* Mg2ZnO3 [Cmcm]: hybrid DFT (HSE06) computed bandgap 4.2 eV
* monoclinic AuPdSb3 [Pm]: DFT (r2SCAN) shear modulus 17 GPa, elastic modulus (E) 48 GPa
* monoclinic ordered Hf0.5Ti0.5O2 [C2]: DFT (r2SCAN) ΔEf -3.5 eV/atom [experimental value: HfTiO4 (orthorhombic alpha-PbO2 type, disordered, Pbcn): formation enthalpy = -2034 kJ/mol, or -3.513 eV/atom (powder, 298 K, oxide-melt solution calorimetry with tabulated oxide enthalpies)]
* monoclinic Au10Zr24C12AsP [P2_1/m]: DFT (r2SCAN) ΔEf -0.8 eV/atom
* monoclinic Tm2GeO5 [C2/c]: hybrid DFT (HSE06) (remark: 4f levels left out) computed bandgap 5.8 eV
* trigonal OsC3O3F2 [P3_1]: DFT (r2SCAN) mean atomic volume 20 Å³ per atom
* C15 Os2Pr: hybrid DFT (HSE06) (remark: 4f levels left out) computed bandgap 0.0 eV
* PdSn4 [P3121]: DFT (r2SCAN) magnetic moment per atom 0.0 Bohr magnetons per atom
* rhombohedral ZnGeB2O6 [R-3]: DFT (r2SCAN) shear modulus 91 GPa, elastic modulus (E) 235 GPa
* monoclinic Hf4LaCa3O12(10-1) surface [Pm]: DFT (r2SCAN) surface energy σ 1.1 J/m^2
* rhombohedral Zr8Tl2Te9 [R3m]: r2SCAN+rVV10 ΔEf -0.9 eV/atom
* xenotime-type scandium arsenate: r2SCAN+rVV10 magnetic moment per atom 0.0 Bohr magnetons per atom
* monoclinic Ni(NO3)2·2H2O(11-1) surface [P2_1/c]: r2SCAN+U+rVV10 surface energy σ 0.3 J/m^2
* rhombohedral Si24O50 [R3m]: hybrid DFT (HSE06) computed bandgap 5.2 eV
* Zr2GeTe2 [P-3c1]: r2SCAN+D4 ΔEf -1.0 eV/atom
* LuY3O6 [R-3]: hybrid DFT (HSE06) computed minimum vertical gap between the valence and conduction bands 5.67 eV, ρ 6.08 g/cm³, formation energy ΔEcp relative to the most competing phases 17 meV atom⁻¹